Calculated properties

| compound | space group | system | functional | remark | result | experiment |
|---|---|---|---|---|---|---|
| ordered K0.6Na0.4Br | I4/mmm | - | MACE-MPA-0 (machine-learned potential) | - | lowest optical phonon at the zone centre (negative if imaginary) 28.23 cm⁻¹ | - |
| ZnLa2PbO6 | R-3 | - | mBJ | - | mean electron effective mass 0.79 electron masses | - |
| Ti4Rh4Bi3As | P-43m | - | DFT (LDA) | - | onset of strong absorption (10 per μm) 1.558 eV; reflectance at 589 nm 63.64 %; refractive index at 589 nm 5.303; extinction coefficient at 589 nm 4.314; refractive index at 193 nm 1.077; extinction coefficient at 193 nm 2.040 | - |
| Pu | P21/m | - | vdW-DF-cx | doubtful | net magnetic moment 0.14 μB per atom | - |
| ZnPbSn2O6 | R3 | - | DFT-PBEsol | - | formation energy -1.49 eV per atom | - |
| MnTi3O8 | R-3m | - | rev-vdW-DF2 | - | formation energy -2.75 eV per atom | - |
| Sb4Se3 | R-3m | -3% biaxial strain in the (0001) plane | rev-vdW-DF2 | - | volume 27.7 Å³ per atom | - |
| Mg4ZnS5 | R3m | +1.5% uniaxial strain along [11-20], other dimensions held | DFT-PBEsol | - | hole mass (harmonic mean over directions) 0.656 m_e; energy relative to the unstrained cell 1.346 meV/atom; uniaxial stress, positive in tension 1.392 GPa | - |
| Ta2Se3 | P21/m | +1.5% uniaxial strain along [100] | DFT-r2SCAN | - | density of states within about 0.2 eV of the Fermi level 0.391 states/eV per atom | - |
| ordered InAs0.25Sb0.75 | I-42m | - | DFT-r2SCAN | - | theoretical band gap 0.00 eV | - |
| Pd2BiSbAs2 | P21 | - | WC | doubtful: it includes the strain energy of another functional's geometry | formation energy -0.30 eV per atom | - |
| C2H6ISb | Pbca | - | HSE06+D3 | - | lattice constant a 6.704 Å; lattice constant b 10.87 Å; lattice constant c 16.77 Å; density 3.031 g/cm³; mean distance to the nearest neighbour 1.369 Å | - |
| HfV | Pm-3m | spins parallel | DFT-PBEsol | - | density of states within about 0.4 eV of the Fermi level 1.645 states/eV per atom; spin polarisation near the Fermi level -10.72 %; largest spin moment on one atom 1.340 μB | - |
| ScAgSe2 | P3m1 | same cell size and shape as ScAgS2 | DFT-PBEsol | - | elastic constant C11 126.8 GPa; elastic constant C12 106.3 GPa; elastic constant C13 116.5 GPa; elastic constant C33 169.1 GPa; elastic constant C44 -29.79 GPa | - |
| FeB | P-6m2 | -0.75% [1-100] uniaxial strain | DFT-r2SCAN | - | density of states within about 0.2 eV of the Fermi level 0.402 states/eV per atom; mean Fermi velocity 3.943 10⁵ m/s; energy relative to the unstrained cell 0.569 meV/atom; uniaxial stress, positive in tension -3.057 GPa | - |
| HgSe | P3221 | +0.8% [1-100] uniaxial strain | DFT-r2SCAN | doubtful: two programs disagree under PBEsol | hole mass (harmonic mean over directions) 1.410 m_e | unstrained HgSe (zinc blende, F-43m): hole mass = 0.78 m_e |
| Pd9AgBi2 | P4/mmm | under an applied pressure of 4 GPa | r²SCAN-L | - | theoretical band gap 0.00 eV | - |
| Ti2NbSb | Ama2 | - | DFT-r2SCAN | - | volume 17.9 Å³ per atom | - |
| CdSnBr6 | P3 | - | DFT-HSE06 | doubtful: it includes the strain energy of another functional's geometry | energy relative to the R-3 order 18.75 meV/atom | - |
| Li7NbO6 | R3 | - | DFT-r2SCAN | - | hole mass (harmonic mean over directions) 1.264 m_e | - |
| Ca3Cu3Ga6Sn2Si | C2 | under an applied pressure of 3 GPa | DFT-r2SCAN | - | density of states within about 0.4 eV of the Fermi level 0.217 states/eV per atom | - |
| wolframite InTaO4 | P2/c | under biaxial strain of +1% in the (001) plane, other dimensions fixed | PET-OMat-S (machine-learned potential) | - | energy relative to the unstrained cell 2.836 meV/atom; mean in-plane stress, positive in tension 3.535 GPa | - |
| BaScLiSSe2 | Cmcm | - | DFT (LDA) | doubtful: it includes the strain energy of another functional's geometry | formation energy -1.89 eV per atom | - |
| Np | Im-3m | - | DFT-PBEsol | - | density of states within about 0.2 eV of the Fermi level 3.274 states/eV per atom; mean Fermi velocity 2.981 10⁵ m/s | - |
| Ta4Fe2NiPtSn4 | I-4 | - | DFT-PBEsol | - | volume 17.9 Å³ per atom | - |
| ZrGeSiN4 | Imma | - | GLLB-SC | - | mean electron effective mass 0.31 electron masses | - |
| C14N2H6TeSe | P1 | - | HSE06+D3(BJ) | doubtful: the cell isn't fully relaxed | theoretical band gap 2.25 eV | - |
| C8H8ClNO6 | P-1 | under an applied pressure of 2 GPa | PET-MAD-S 1.6+D3(BJ) (machine-learned potential) | - | volume 8.9 Å³ per atom | C8H8ClNO6 (P-1) at ambient pressure: volume = 10.37 Å³/atom (223 K, diffraction) |
| Co8TiMn3Ga4 | Pm-3m | - | SevenNet-0 (machine-learned potential) | - | lowest optical phonon at the zone centre (negative if imaginary) 71.77 cm⁻¹ | - |
| PdSe2 | Pnnm | - | rVV10 | - | density of states within about 0.2 eV of the Fermi level 0.577 states/eV per atom | - |
| Sc2HfZr2Co2 | P1 | -2% uniaxial strain along [100] | PET-OMat-S (machine-learned potential) | - | energy relative to the unstrained cell 2.112 meV/atom; uniaxial stress, positive in tension -1.679 GPa | - |
| Al2TeS | P4/mmm | - | DFT-r2SCAN | - | density 4.133 g/cm³; mean distance to the nearest neighbour 2.776 Å; lattice constant a 3.931 Å; lattice constant c 5.553 Å; mean distance from the Al site to its 6 nearest neighbours 2.779 Å | - |